Calculated properties

formula & space group & system & functional & remark & computed band gap [eV] & experimental value \\
\hline
BaSrHf2O6 & I-42m & - & PBE0 & - & 6.22 & - \\
Cu1 Mn4 & R$\bar{3}$m & - & r2SCAN & - & 0.00 & - \\
Ru2 Si1 & Pnma & (1 0 0) surface plane, 5.2 Å thick film & PBEsol & - & 0.00 & - \\
Ga4 S1 Se2 Te1 & P3m1 & - & HSE06 & - & 1.39 & - \\
C1 Li1 Na1 O3 & C2/m & - & HSE06@PBE & - & 6.26 & - \\
In2PBr & Pmn21 & sheet, 1 layer & HSE06@PBE & - & 0.63 & - \\
CdSe & - & (10-10) film, about 15 Å thick, with Te for the outermost Se & HSE06 & - & 1.45 & - \\
F4 Sn1 & I4/mmm & nanosheet, 3-layer-thick film & HSE06@PBE & - & 5.79 & - \\
As2 Co2 Th1 & - & thin (100)-oriented layer, roughly 8 angstroms thick, using the ordered phase's crystallographic axes, outermost cobalt atoms replaced by nickel & PBEsol & - & 0.00 & - \\
Al1 Sb1 & F$\bar{4}$3m & (1 1 0) surface plane, 4.4 Å thick film & HSE06@PBE & - & 2.01 & bulk Al1 Sb1 (zincblende, F-43m): band gap 1.65 eV \\
Ga3 In1 O6 & R3 & - & PBE & - & 1.83 & (In0.25Ga0.75)2O3 (alloy): band gap 4.55 eV (film) \\
Al2 Ni1 Rh1 & P4/mmm & (1 1 0) surface plane, 6.2 Å thick film & optB88-vdW & - & 0.00 & - \\
Mg3 Sc1 & Pm$\bar{3}$m & (1 1 1) surface plane, 5.2 Å thick film & revPBE & - & 0.00 & - \\
Ag1 Ca1 P1 & P$\bar{6}$2m & - & PBE0 & doubtful: the step to a band edge, which was taken from another method's bands, may not hold here & 0.00 & - \\
Al1 Ga2 In1 O6 & R3 & - & PBE0 & - & 5.47 & - \\
chalcopyrite-type ZnGeP$_2$ & - & (1 1 0) surface plane, 5.8 Å thick film & HSE06@PBE & - & 0.91 & bulk ZnGeP2 (I-42d): band gap 2.0 eV (single crystal, absorption edge and electroreflectance) \\
hexagonal diamond (C) & - & (10$\bar{1}$1) surface plane, 6.8 Å layer with hydrogen surface passivation & PBE0@PBE & - & 4.06 & bulk C (diamond, Fd-3m): band gap 5.6 eV (300 K) \\
CuIn2PS2 & I-4m2 & (100) surface, 8.0 Å film & HSE06 & - & 0.84 & - \\
Hg1 S2 Se2 Sn1 Zn1 & C2 & - & PBE+D3 & - & 0.93 & - \\
N2 Sc1 Y1 & P4/mmm & - & HSE03 & - & 0.81 & - \\
O4 Si1 Sn1 & C222$_1$ & (1 1 0) surface plane, 5.3 Å thick film & PBE & - & 2.66 & - \\
3C-SiC & F-43m & (110) surface, 6.2 Å film, hydrogen-capped & HSE06@PBE & - & 3.44 & bulk SiC (3C, F-43m): band gap 2.36 eV (approximate) \\
Pt1 Si1 Ti1 & F$\bar{4}$3m & (1 1 0) surface plane, 10.4 Å thick film & optB88-vdW & - & 0.16 & - \\
As1 W1 & P6$_3$mc & (10$\bar{1}$0) surface plane, 5.2 Å thick film & LDA & - & 0.00 & - \\